Calculated properties

Experiment gives unstrained Mg2Ni (P6222) a volume of 17.17 Å³/atom (diffraction). With LDA, we obtain for hexagonal Mg2Ni (ε_[0001] = -2%, uniaxial) a cell volume per atom of 16 Å³/atom.